| crystal | space group | observed | theory | average volume per atom [A^3/atom] |
|---|---|---|---|---|
| ZnCr2Se4 | Fd-3m | - | vdW-DF-cx | 20 |
| α-caesium chloride | Pm-3m, cubic | volume 34.84 Å³/atom (diffraction) | vdW-DF2 | 37 |
| LaRhO3 | Pnma | volume 12.43 Å³/atom (294 K, diffraction) | PBE+D3 | 13 |
| α-ThSi2-type LaSi2 | I41/amd | - | BEEF-vdW | 22 |
| Ni3Sn-type lanthanum trialuminide | P63/mmc, hexagonal | - | PBE+D3 | 21 |
| L12 ThRh3 | - | volume 17.82 Å³/atom (diffraction) | vdW-DF3-opt2 | 17 |
| ferruccite (sodium borofluoride) | Cmcm, orthorhombic | volume 12.11 Å³/atom (diffraction) | SCAN | 11 |
| half-Heusler TiPtSn | - | volume 19.48 Å³/atom (diffraction) | revPBE+D3 | 19 |
| inverse spinel cobalt gallate | Imma, orthorhombic | - | HSEsol | 10 |
| SmCrO3 (samarium orthochromite) | Pnma, orthorhombic | SmCrO3 (Pm-3m): volume 11.50 Å³/atom (diffraction) | r2SCAN0 | 11 |
| NaYbP2S6 | P-1, triclinic | - | PBE0 | 23 |
| B11 TiAu | P4/nmm | TiAu (Pm-3m): volume 17.23 Å³/atom (diffraction) | LDA | 16 |